Compound & Space group & Case & Theory & Remark & Result & experiment \\
\hline
hexagonal TaC (tantalum(IV) carbide) & P6$_{3}$/mmc & - & rev-vdW-DF2 & - & mean density of states in a window of roughly ±0.2 eV centred on E$_{F}$ 0.424 states/eV per atom; mean Fermi speed 6.280 10⁵ m/s & - \\
YScPt2Ga10 & Pmmm & - & PBEsol & doubtful: it includes the strain energy of another functional's geometry & enthalpy of formation -0.57 eV/atom & - \\
wurtzite boron monophosphide & P6$_{3}$mc & - & r2SCAN & - & Hill shear modulus 174.0 GPa; VRH Young's modulus 389.2 GPa; C$_{11}$ 426.8 GPa; C$_{12}$ 57.77 GPa; C$_{13}$ 20.99 GPa & BP (F-43m): shear modulus 136 GPa, Young's modulus 324 GPa \\
rhombohedral MoRu$_{11}$ & R32 & +1% strain applied along the [1$\bar{1}$00] axis & revTPSS & - & mean density of states in a window of roughly ±0.4 eV centred on E$_{F}$ 0.899 states/eV per atom & - \\
Zr3Nb3C4 & P3m1 & - & r2SCAN & - & theoretical density 6.848 g cm⁻³; average nearest-neighbour interatomic distance 2.218 Å; unit cell dimension a 3.247 Å; lattice parameter c 15.94 Å; average first-shell bond length around the Zr site 2.341 Å & - \\
trigonal In$_{2}$MoO$_{6}$ & P$\bar{3}$1m & - & WC & doubtful: it includes the strain energy of another functional's geometry & enthalpy of formation -1.68 eV/atom & - \\
trigonal PdAu$_{3}$Sn & P3m1 & - & RPBE+SOC & - & mean density of states in a window of roughly ±0.2 eV centred on E$_{F}$ 0.424 states/eV per atom & - \\
Al$_{3}$Se$_{2}$S & - & freestanding sheet & PBEsol & doubtful & conduction-band effective mass 0.52 mₑ & - \\
pyrite-type magnesium ditelluride & Pa$\bar{3}$ & +1.5% biaxial strain parallel to (111) & LDA & - & calculated energy band gap 0.99 eV & - \\
trigonal Co$_{2}$NiAg & P3m1 & - & PET-OMat-S (machine-learned potential) & - & cell volume per atom 12.7 Å^3/atom & - \\
cubic Au$_{3}$Cu & Pm$\bar{3}$m & (001)-plane biaxial strain: +1.5%, cell clamped out of plane & PET-OMat-S (machine-learned potential) & without LO-TO splitting & highest optical phonon frequency at Γ 140 cm-1 & - \\
monoclinic Li$_{5}$TaO$_{5}$ & C2/m & -0.8% strain applied along the [100] axis & HSE06 & - & calculated lowest direct band-gap energy E$_{dir}$ 5.363 eV & - \\
α-quartz SiO2 & P3221 & -1% biaxial strain in the (0001) plane & non-SCC DFTB (tight binding) & - & cell volume per atom 12.1 Å^3/atom & unstrained SiO2 (P3121): volume 12.56 Å³/atom (diffraction) \\
tetragonal lead(II) titanate & P4mm & pressurized to 16 GPa & LDA & - & calculated energy band gap 1.35 eV & - \\
orthorhombic NiCoB$_{2}$ & Pmn2$_{1}$ & - & PET-OMat-S (machine-learned potential) & - & Hill shear modulus 121.8 GPa; VRH Young's modulus 318.6 GPa & - \\
orthorhombic Ta$_{2}$O$_{5}$ (ditantalum pentoxide) & Cmmm & +2% strain applied along the [010] axis & PBE0+D3(BJ) & - & calculated energy band gap 4.42 eV & unstrained Ta2O5 (phase not stated): band gap 4.2 eV (300 K) \\